Calculated properties

rutile vanadium(IV) oxide (P4₂/mnm) (P = 5 GPa) was studied in GGA-PBEsol (remark: without LO-TO splitting), where its highest zone-center phonon equals 722 cm⁻¹. In the lab, VO2 (low-temperature phase, P21/c) at ambient pressure shows a highest zone-centre phonon of 710 cm⁻¹ (infrared-active, E perpendicular to a_m, infrared spectroscopy).

CaNiAuSi2 (I-4m2) was studied in HSE12s (remark: without LO-TO splitting), where its highest zone-center phonon equals 396 cm⁻¹.

HfVNi₂Ge₄ (P4mm) (constrained to the HfTiNi₂Ge₄ lattice) was studied in r2SCAN+rVV10 (remark: doubtful: the cells may be in different spin or electronic states, so their differences needn't come from the stated change), where its density of states within about 0.2 eV of the Fermi level equals 0.526 states/eV per atom.

Within HSE, Zn₄SSe₂Te (R3m) is found to have a formation energy of -0.47 eV per atom.

Within TM, MgIn₂SnN₄ (I4̄2m) is found to have a formation energy of -0.21 eV per atom.

Hf₃TaCN₃ (Immm) was studied in DFT-LDA (remark: doubtful: it includes the strain energy of another functional's geometry), where its formation energy equals -1.75 eV per atom.

TaPt₆Al (P4/mmm) was studied in AM05, where its formation energy equals -0.74 eV per atom.

MnGa2Al6 (P-62m) was studied in r²SCAN, where its volume equals 15.4 Å³ per atom.

Within r²SCAN, Rb₄H₄TeS₃ (Cm) is found to have a volume of 26.2 Å³ per atom.

Au₂Cu (P1̄) was studied in HSE, where its volume equals 15.7 Å³ per atom.

GeSiC (P3m1) (P = 3 GPa) was studied in GGA-PBEsol, where its resistivity times mean free path, ρλ (along c) equals 18.21 10⁻¹⁶ Ω m².

1T-manganese diselenide (biaxially strained by +2.25% in the (0001) plane) was studied in optB86b-vdW, where its volume equals 20.2 Å³ per atom. Measurements on unstrained MnSe2 (Pa-3) find a volume of 22.02 Å³/atom (diffraction).